Pd3Si (Pnma, orthorhombic) / BEEF-vdW / volume per atom: 15 Å³ per atom
CsCl-type LuPd / MACE-MPA-0 (a learned potential that was trained on PBE), at its own relaxed structure and not DFT's / volume per atom: 20 Å³ per atom; vs experiment: volume = 19.91 Å³/atom (diffraction)
CoSb2O6 (P42/mnm) / HSEsol / T_Debye: 592 K
olivine-type beryllium aluminate / vdW-DF-cx / formation energy: -3.1 eV/atom; vs experiment: formation enthalpy = -2301.2 kJ/mol, or -3.4072 eV/atom (orthorhombic, 298 K)
AlB2-type zirconium diboride / BEEF-vdW / elastic tensor component C33: 431 GPa / elastic tensor component C44: 255 GPa / elastic tensor component C66: 254 GPa; vs experiment: C33 = 436.1 GPa (single crystal, 300 K), C44 = 247.5 GPa (single crystal, 300 K), C66 = 255.4 GPa (single crystal, 300 K, rectangular parallelepiped resonance)
α-bismuth / AM05 / cell length a: 4.538 Å / c: 11.681 Å; vs experiment: a = 4.546, c = 11.862 Å (rhombohedral, 298 K, hexagonal axes)
magnesium sulfide (F-43m, cubic) / optB86b-vdW / formation energy: -1.5 eV/atom; vs experiment: MgS (Fm-3m): formation enthalpy = -346 kJ/mol (298.15 K)
niobium tin carbide MAX phase / rVV10 / bulk modulus B_0: 155 GPa; vs experiment: bulk modulus = 180 GPa (MAX phase)
Bi2MnTe4 (R-3m) / PBE+D3 (remark: D3 may have made this false; the highest polar mode's) / transverse optical phonon frequency at the Γ point: 151 cm⁻¹
zinc-blende ZnS / MS2 / longitudinal sound velocity: 5.52 km/s / transverse acoustic velocity: 2.91 km/s / T_Debye: 355 K; vs experiment: longitudinal speed of sound = 5.36 km/s (sphalerite), transverse speed of sound = 2.776 km/s (295 K, Voigt-Reuss-Hill average of measured elastic constants), Debye temperature = 339 K (calorimetric, low-temperature heat capacity)
Li2In2GeSe6 (Cc), on the r2SCAN+rVV10 structure / DD-RSH-CAM with spin-orbit coupling / calculated E_gap: 2.6 eV; vs experiment: band gap = 2.3 eV
cerium tetraboride (P4/mbm, tetragonal) / r2SCAN0 / cell length a: 7.245 Å / c: 4.135 Å; vs experiment: a = 7.198, c = 4.085 Å (D1_e (ThB4 type))
delta-yttrium dihydride / vdW-DF2 / cell length a: 5.287 Å; vs experiment: a = 5.205 Å
Ba2B6O9(OH)4 (P2_1, monoclinic) / AM05 / volume per atom: 10 Å³ per atom; vs experiment: volume = 9.86 Å³/atom (296 K, diffraction)
Ba4Ga4SnSe12 (P-42_1c, tetragonal), r2SCAN+rVV10 optimized structure / HLE17 / calculated E_gap: 1.7 eV; vs experiment: band gap = 2.16 eV (tetragonal)
rock-salt rubidium bromide / r2SCANh / cell length a: 6.923 Å; vs experiment: a = 6.889 Å (fcc, 298 K)
iron orthogermanate (Fd-3m, cubic) / revPBE+D3 (remark: D3 may have made this false) / total magnetic moment per atom: 1.1 μB/atom
C15 NbCo2 (Fd-3m) / PBE+D3 / spin moment of niobium: 0.00 μB / spin moment of cobalt: 0.00 μB
zircon-type YAsO4 (I41/amd) / HSE06 hybrid DFT / formation energy: -2.5 eV/atom
1T-titanium disulfide / r2SCAN-L / formation energy: -1.5 eV/atom; vs experiment: formation enthalpy = -407 kJ/mol, or -1.406 eV/atom (powder, thermochemical tables of Kubaschewski et al.)
CaFeSi2O6 (C2/c, monoclinic) / r2SCAN+D3 / aggregate shear modulus: 58.5 GPa / Young's modulus (isotropic average): 151 GPa / isotropic Poisson ratio ν: 0.296 / elastic tensor component C11: 226 GPa / elastic tensor component C12: 95.9 GPa / elastic tensor component C13: 73.2 GPa; vs experiment: shear modulus = 61.8 GPa (Brillouin scattering)
Heusler Mn2VAl (Fm-3m) / r2SCAN meta-GGA / cell length a: 6.065 Å; vs experiment: a = 5.909 Å (L2_1 Heusler, polycrystal, 298 K, as-cast, partial atomic disorder, X-ray diffraction)
smithsonite (zinc carbonate) (R-3c, rhombohedral) / BLYP, Reuss's bound, as under hydrostatic pressure / bulk modulus B_0: 101 GPa; vs experiment: bulk modulus = 124 GPa (compression equation of state)
rhombohedral bismuth selenide / DFT-LDA / volume per atom: 27 Å³ per atom; vs experiment: volume = 28.38 Å³/atom (diffraction)
BaGd2ZnO5 (Pnma) / DFT (PBE) / total magnetic moment per atom: 0.0 μB/atom
Zn2In2S5 (R3m, rhombohedral) / vdW-DF2 / cell length a: 4.019 Å / c: 47.543 Å; vs experiment: a = 3.85, c = 46.27 Å (IIIa, 300 K)
(NH4)6Sb4(SO4)3F12 (P3, trigonal) / HSEsol / calculated smallest direct gap: 5.47 eV
rock-salt silver chloride (Fm-3m, cubic) / vdW-DF-cx / longitudinal sound velocity: 3.31 km/s / transverse acoustic velocity: 1.13 km/s / T_Debye: 132 K; vs experiment: longitudinal speed of sound = 3.114 km/s (rock salt, 295 K, Hill average of single-crystal elastic constants, ultrasonic pulse), transverse speed of sound = 1.206 km/s (rock salt, 300 K, Hill average of single-crystal constants, ultrasonic pulse), Debye temperature = 180 K (calorimetric, fit at T near theta/2)
LiSn2As2 (R-3m, rhombohedral) / MS2 / formation energy: -0.3 eV/atom
orpiment (arsenic trisulfide) / r2SCAN+D4 / calculated E_gap: 2.1 eV; vs experiment: band gap = 2.6 eV (monoclinic)
lanthanum orthoferrite (LaFeO3) / r2SCAN+rVV10 (remark: in its own antiferromagnetic order) / total magnetic moment per atom: 0.0 μB/atom; vs experiment: saturation moment per atom = 0.0088 μB (orthorhombic perovskite, single crystal, in a saturating field, weak ferromagnetic moment of canted antiferromagnet)
CdI2-type vanadium(II) chloride (P-3m1, trigonal) / HSE06 hybrid DFT / calculated smallest direct gap: 4.35 eV